Cr1 Cs1 S2(112̄0) surface (space group #166), 5.5 Å film
functional: DFT-HSE06
remark: doubtful: the run may have ended in a false, metastable or unconverged electronic or spin state
calculated E_g: 1.2 eV

Ge1 Si1(100) surface (space group #40), 3.9 Å film, hydrogen-capped
functional: DFT-r2SCAN
calculated E_g: 2.4 eV
experiment: Si0.5Ge0.5 (alloy, amorphous): optical gap = 1.43 eV (film, hydrogenated a-Si,Ge:H, about 50 at.% Ge, magnetron sputtered, Tauc plot)

rhombohedral BiI₃
functional: DFT-HSE06
calculated E_g: 3.0 eV
experiment: band gap = 1.69 eV (optical absorption)

AgCdSb3 (space group I4mm), sheet, 1 layer
functional: DFT (LDA)
calculated E_g: 0.0 eV

Mo1 Te4 W1 (space group #12)
functional: HSE06@PBE
calculated E_g: 1.2 eV

ilmenite-type MgGeO₃(0001) surface, 4.6 Å film
functional: DFT-PBEsol
calculated E_g: 3.4 eV
experiment: bulk MgGeO3 (Pbca): optical gap = 5.68 eV (polycrystal, 295 K, diffuse reflectance)

O6 Si2 Sn1 (space group #21)
functional: PBE0
calculated E_g: 5.9 eV

Mg2 N4 Si1 Sn1(100) surface (space group #82), 9.4 Å film
functional: DFT-HSE06
calculated E_g: 0.6 eV

Co1 Ti1(110) surface (space group #221), 10.4 Å film
functional: DFT (LDA)
calculated E_g: 0.0 eV
experiment: bulk Co1 Ti1 (Pm-3m): band gap = 0 eV (a metal, no gap)

As1 Ta1(110) surface (space group #109), 7.3 Å film
functional: MS2
calculated E_g: 0.0 eV

Ag1 Al1 S2 (space group #156)
functional: HSE06@PBE
calculated E_g: 2.9 eV
experiment: Ag1 Al1 S2 (I-42d): band gap = 3.13 eV (single crystal, room-temperature gap)

BaSnS2 (space group P21/c), (010) surface, 6.0 Å film
functional: HSE06@PBE
calculated E_g: 2.7 eV
experiment: bulk BaSnS2 (monoclinic, P21/c): band gap = 2.4 eV

BaTaSbO6 (space group P312), (11-20) surface, 5.4 Å film
functional: HSE06@PBE
calculated E_g: 4.4 eV

H1 K3 Te1 (space group #221)
functional: PBE0
calculated E_g: 4.6 eV

Ge1 O6 Si2 (space group #15)
functional: mBJ
calculated E_g: 5.2 eV

Bi2Se3 (space group Pnma)
functional: HSE06@PBE
calculated E_g: 1.4 eV
experiment: Bi2Se3 (tetradymite, R-3m): band gap = 0.27 eV (298 K)